CsMnS<sub>3</sub>C<sub>3</sub>N<sub>3</sub> in P2<sub>1</sub>/c | DFT (r2SCAN) | volume: 23 Å³/atom [observed: volume 22.14 Å³/atom (300 K, diffraction)]
SrMg3Rh in P21/m | DFT (r2SCAN) | volume: 24 Å³/atom
AlCu<sub>2</sub>Mg<sub>3</sub> in Fd-3m | DFT (r2SCAN) | volume: 17 Å³/atom
YbCO<sub>3</sub> in Pmmn | DFT (r2SCAN) | volume: 10 Å³/atom
AlGa<sub>3</sub>Ni<sub>9</sub>Mn<sub>3</sub> in Pm-3m | DFT (r2SCAN) | volume: 12 Å³/atom
CsS<sub>3</sub> in P-1 | r2SCAN+rVV10 | volume: 31 Å³/atom [observed: volume 30.64 Å³/atom (diffraction)]
NaClO<sub>2</sub>F<sub>2</sub> in Cmcm | DFT (r2SCAN) | volume: 15 Å³/atom
C30H44P2PtS2 in P-1 | r2SCAN+rVV10 | volume: 9 Å³/atom
C<sub>9</sub>H<sub>13</sub>Cl<sub>2</sub>NO<sub>2</sub> in P2<sub>1</sub> | r2SCAN+rVV10 | volume: 9 Å³/atom
PdLaSbO<sub>6</sub> in P-31c | DFT (r2SCAN) | volume: 14 Å³/atom
AgRb<sub>4</sub>Br<sub>3</sub> in Cmmm | r2SCAN+rVV10 | volume: 41 Å³/atom
Cs3HoTm2Se6 in C2/m | r2SCAN+rVV10 | volume: 31 Å³/atom
RbKFe2S4 in C2 | r2SCAN+rVV10 | volume: 25 Å³/atom
Y<sub>3</sub>CeLi<sub>4</sub>Se<sub>8</sub> in R-3m | DFT (r2SCAN) | volume: 24 Å³/atom
Ga<sub>2</sub>CoTa in P4/mmm | DFT (r2SCAN) | volume: 14 Å³/atom
Rh<sub>2</sub>Ca<sub>2</sub>Ge in C2/c | DFT (r2SCAN) | volume: 21 Å³/atom
Sc<sub>2</sub>I<sub>3</sub>Br in C2/m | r2SCAN+rVV10 | volume: 32 Å³/atom
HfMnRhIr in F-43m | DFT (r2SCAN) | volume: 16 Å³/atom
K2PmSmSe4 in P2/m | r2SCAN+rVV10 | volume: 30 Å³/atom
AuPd<sub>3</sub>Cr in C2/c | DFT (r2SCAN) | volume: 15 Å³/atom
C<sub>30</sub>H<sub>28</sub>N<sub>4</sub> in P-1 | r2SCAN+rVV10 | volume: 9 Å³/atom
C<sub>14</sub>H<sub>15</sub>Cl<sub>2</sub>N<sub>3</sub>Zn in P-1 | r2SCAN+rVV10 | volume: 11 Å³/atom
AuPdSrGe<sub>2</sub> in I-4m2 | DFT (r2SCAN) | volume: 21 Å³/atom
YTl<sub>2</sub>LiBr<sub>6</sub> in P2<sub>1</sub>/c | r2SCAN+rVV10 | volume: 30 Å³/atom
Rh<sub>8</sub>Bi<sub>8</sub>O<sub>27</sub> in R3m | DFT (r2SCAN) | volume: 12 Å³/atom
Ta4NbMo5 in P4/mmm | DFT (r2SCAN) | volume: 17 Å³/atom
Al<sub>2</sub>Cu<sub>2</sub>Pd<sub>2</sub>TiZr in P-4m2 | DFT (r2SCAN) | volume: 15 Å³/atom
ScBa<sub>2</sub>Cl<sub>7</sub> in P2<sub>1</sub> | r2SCAN+rVV10 | volume: 28 Å³/atom
V<sub>2</sub>Ba<sub>2</sub>O<sub>7</sub> in C2/m | DFT (r2SCAN) | volume: 18 Å³/atom
AlPdNiLa in P6<sub>3</sub>mc | DFT (r2SCAN) | volume: 20 Å³/atom
AgPt<sub>2</sub>B in Cmcm | DFT (r2SCAN) | volume: 14 Å³/atom
PON in P1 | DFT (r2SCAN) | volume: 12 Å³/atom